F$_2$GeO$_6$P$_2$ (P-3, no. 147) was studied in PBEsol+D3 (remark: doubtful: it includes the strain energy of another functional's geometry), where its ΔE$_f$ equals -2.21 eV/atom. MoPtSe$_3$Te (Cm, no. 8) was studied in HSE06+D3(BJ) (remark: doubtful: it includes the strain energy of another functional's geometry), where its ΔE$_f$ equals -0.24 eV/atom. Within HSE06+D3(BJ), the molybdenum tungsten zirconium sulfide MoWZr$_2$S$_8$ (P3m1, no. 156) is found to have a ΔE$_f$ of -1.23 eV/atom. As$_2$CsMg$_3$SbZn (Pmm2, no. 25) was studied in GGA-PBEsol, where its ΔE$_f$ equals -0.49 eV/atom. Within revTPSS, HgLi2GeS2Se2 (#42) is found to have a ΔE$_f$ of -0.71 eV/atom. Within MACE-MPA-0 (machine-learned potential), the calcium cadmium copper oxide CaCdCu$_4$O$_6$ (Pmm2, no. 25) is found to have a ΔE$_f$ of -1.16 eV/atom. the calcium iron gallium carbide Ca$_2$Fe$_2$Ga$_2$C (C2/m, no. 12) was studied in PET-OMat-S (machine-learned potential), where its ΔE$_f$ equals -0.21 eV/atom. Zr2PdS6 (P-1) was studied in r2SCAN+D3(BJ), where its ΔE$_f$ equals -1.28 eV/atom. Within GGA-PBEsol, Ca4As2ClI (R-3m) (R-3m order with 20% unlike pairs) is found to have a ΔE$_f$ of -1.43 eV/atom. the scandium indium selenide Sc$_2$InSe (P6$_3$/mmc, no. 194) was studied in LDA, where its ΔE$_f$ equals -1.11 eV/atom. Within SevenNet-0 (machine-learned potential), Rh$_2$Ni intermetallic (C2/m, no. 12) is found to have a ΔE$_f$ of 0.04 eV/atom. Within MS0, Pt$_2$S$_2$Se$_4$Zr (P-3m1, no. 164) (remark: doubtful: it includes the strain energy of another functional's geometry) is found to have a ΔE$_f$ of -0.83 eV/atom. Cd$_2$Mg$_4$STe$_5$ (P3m1, no. 156) was studied in PET-MAD-S 1.6 (machine-learned potential), where its ΔE$_f$ equals -0.85 eV/atom. Within GGA-PBEsol, Ru$_2$CoAl$_3$ intermetallic (Cmmm, no. 65) is found to have a ΔE$_f$ of -0.61 eV/atom. Within LDA, Ni$_2$Ti$_3$Cu$_3$Al$_2$ intermetallic (Pm, no. 6) (remark: doubtful: it includes the strain energy of another functional's geometry) is found to have a ΔE$_f$ of -0.21 eV/atom. Within vdW-DF2, Hf$_3$Fe$_4$Al intermetallic (R-3m, no. 166) is found to have a ΔE$_f$ of -0.40 eV/atom. Ti$_2$Cr$_3$ intermetallic (I4/mmm, no. 139) was studied in r²SCAN, where its ΔE$_f$ equals 0.23 eV/atom. BaMnAlIn2 (P4/mmm) was studied in GGA-PBEsol, where its ΔE$_f$ equals -0.15 eV/atom. Within vdW-DF-cx, the calcium magnesium vanadium oxide CaMgV$_4$O$_{10}$ (Amm2, no. 38) (remark: doubtful: it includes the strain energy of another functional's geometry) is found to have a ΔE$_f$ of -2.65 eV/atom. As$_4$B$_2$Ga$_3$Sb (Cm, no. 8) was studied in HSE (remark: doubtful: it includes the strain energy of another functional's geometry), where its ΔE$_f$ equals -0.14 eV/atom. Within LDA, Au$_3$AgIn$_4$ intermetallic (R3, no. 146) is found to have a ΔE$_f$ of -0.16 eV/atom. PtReS$_2$Se$_2$ (Pm, no. 6) was studied in LDA (remark: doubtful: it includes the strain energy of another functional's geometry), where its ΔE$_f$ equals -0.27 eV/atom. C8H6Cl2N2 (Pca21) was studied in rev-vdW-DF2 (remark: doubtful: it includes the strain energy of another functional's geometry), where its ΔE$_f$ equals -0.10 eV/atom. the lithium thallium gallium selenide Li$_2$TlGaSe$_4$ (I-42m, no. 121) was studied in PET-MAD-S 1.6 (machine-learned potential), where its ΔE$_f$ equals -0.90 eV/atom. the niobium selenide Nb$_2$Se$_9$ (C2/c, no. 15) was studied in r2SCAN+D3(BJ), where its ΔE$_f$ equals -0.58 eV/atom. Within PET-OMat-S (machine-learned potential), the tantalum phosphide Ta$_3$P$_4$ (Immm, no. 71) is found to have a ΔE$_f$ of -0.66 eV/atom. Ba$_2$Ca$_4$GeO$_{14}$Si$_3$ (Pm, no. 6) was studied in r²SCAN, where its ΔE$_f$ equals -3.10 eV/atom. NbNi3 (R-3m) was studied in r²SCAN, where its ΔE$_f$ equals -0.24 eV/atom. As measured, NbNi3 (Pmmn) has a formation enthalpy of -130 kJ/mol (give or take 0.049, by calorimetry). Within r²SCAN, Mn$_4$Bi$_3$ intermetallic (C2/m, no. 12) (remark: doubtful) is found to have a ΔE$_f$ of 0.00 eV/atom. CuIn$_3$NiPdY$_3$ (P-6, no. 174) was studied in AM05 (remark: doubtful: it includes the strain energy of another functional's geometry), where its ΔE$_f$ equals -0.61 eV/atom. Within WC, Cu$_4$SSc$_4$Se$_7$ (Imm2, no. 44) (remark: doubtful: it includes the strain energy of another functional's geometry) is found to have a ΔE$_f$ of -0.97 eV/atom. Within RPA@r2SCAN, 1T-NbS2 (P-3m1) is found to have a ΔE$_f$ of -1.19 eV/atom. When NbS2 (phase not stated) is measured, the formation enthalpy is -356 kJ/mol, or -1.23 eV/atom (298.15 K).